{"compound": "beta-NaN3", "system": "(0001) plane strained biaxially by +0.8%", "method": "DFT (LDA)", "volume [Å^3/atom]": 13.6}
{"compound": "Li2CuSb", "space_group": "P63/mmc", "method": "PET-OMAD-S (machine-learned potential)", "volume [Å^3/atom]": 17.7}
{"compound": "wurtzite ZnTe", "space_group": "P63mc", "method": "bond-order (force field)", "volume [Å^3/atom]": 27.4, "measured": "volume 27.59 Å³/atom (diffraction)"}
{"compound": "B1 BaS", "method": "PBE+D3(BJ)", "volume [Å^3/atom]": 32.4, "measured": "volume 32.58 Å³/atom (diffraction)"}
{"compound": "P1 Ta1", "space_group": "P-6m2", "method": "rev-vdW-DF2", "volume [Å^3/atom]": 15.8}
{"compound": "HfCu2In", "space_group": "Fm-3m", "method": "DFT-PBEsol", "volume [Å^3/atom]": 15.7}
{"compound": "In2GaP2As", "space_group": "I-4m2", "method": "PET-MAD-S 1.6 (machine-learned potential)", "volume [Å^3/atom]": 24.6}
{"compound": "CdAs2", "space_group": "I4122", "system": "at 1.5 GPa", "method": "r2SCAN+D4", "volume [Å^3/atom]": 24.3}
{"compound": "In2 N1 P1", "space_group": "P-4m2", "method": "DFT-PBE", "volume [Å^3/atom]": 20.8}
{"compound": "β-ZrNCl", "system": "6 GPa", "method": "optB88-vdW", "volume [Å^3/atom]": 16.0, "measured": "ZrNCl (R-3m) at ambient pressure: volume 17.29 Å³/atom (diffraction)"}
{"compound": "La1 Ni2 P2", "space_group": "I4/mmm", "method": "DFT-PBEsol", "volume [Å^3/atom]": 14.9, "measured": "volume 15.47 Å³/atom (diffraction)"}
{"compound": "Hf2 Pd1", "space_group": "I4/mmm", "method": "DFT-r2SCAN", "volume [Å^3/atom]": 19.3, "measured": "volume 19.48 Å³/atom (diffraction)"}